First-principles data

compound  space group  case  theory  remark  result  measured
F4 Sn1  No. 139  (001) biaxial strain, ε = -0.8%  r2SCAN+D3(BJ)  -  volume 12.6 Å³/atom  unstrained F4 Sn1 (I4/mmm): volume = 13.01 Å³/atom (diffraction)
La1 Na1 O6 Zr2  No. 121  -  SevenNet-0 (machine-learned potential)  -  volume 14.0 Å³/atom  -
fluorite-type SrBr₂  -  -  PBEsol  -  Poisson's ratio (Hill average) 0.340; longitudinal speed of sound in a polycrystal 3.339 km/s; transverse speed of sound in a polycrystal 1.643 km/s; elastic Debye temperature 172.0 K  -
Sb4 Se1 Te5  No. 1  (010) biaxial strain, ε = +1%  HSE06  -  calculated smallest direct gap 0.405 eV  -
Ba1 Fe2 O8 P2  No. 2  -  r2SCAN  -  largest spin moment on one atom 3.620 μB  Ba1 Fe2 O8 P2 (R-3): ordered moment = 5 μB (for Fe, powder neutron diffraction)
ZnTe  P63mc  -  PBEsol  -  density 5.727 g/cm³; mean distance to the nearest neighbour 2.628 Å; lattice constant a 4.291 Å; lattice constant c 28.07 Å; mean distance from the Te site to its 4 nearest neighbours 2.629 Å  ZnTe (F-43m): density = 5.54 g/cm³ (286 K)
Al1 N4 Sc3  No. 166  -  PBEsol  -  lattice constant a 3.100 Å; lattice constant c 30.21 Å; density 4.317 g/cm³; mean distance to the nearest neighbour 2.176 Å; shortest distance from Sc to its first shell of neighbours 2.213 Å; longest distance from Sc to its first shell of neighbours 2.216 Å  -
Se2 Te2 Ti1 V1  -  atomically thin sheet  HSE06  -  calculated band gap 0.00 eV  -
CuAu-ordered GaAlAs₂  No. 115  -  LAK  -  calculated smallest direct gap 1.726 eV  -
C4 Hf1 Si3  No. 6  under 3 GPa  PBEsol  -  volume 12.3 Å³/atom  -
CsCaVF6  Imma  -  PBE+U  -  net magnetic moment 0.00 μB/atom  -
Al1 Ga3 N4  No. 156  (0001) biaxial strain, ε = +1%  r2SCAN  -  lowest optical phonon at the zone centre (negative if imaginary) 112.2 cm⁻¹  -
O12 Sr4 Ti3 Zr1  No. 47  (010) biaxial strain, ε = -0.5%  PBEsol  -  volume 12.3 Å³/atom  -
Cu1 O3 Ta1  No. 63  -  PW91  doubtful: it relaxed to a cell whose proportions differ from the given one's by over 8%  volume 15.5 Å³/atom  -
Ag1 Cd1 Cu1  No. 74  (010) biaxial strain, ε = -1%  AM05  -  density of states within about 0.2 eV of the Fermi level 0.332 states/eV per atom  -
otavite (CdCO3)  R-3c  -  PBE  -  shear modulus (Hill average) 31.85 GPa; Young's modulus (Hill average) 85.40 GPa; elastic constant C11 163.8 GPa; elastic constant C12 83.52 GPa; elastic constant C13 64.97 GPa  -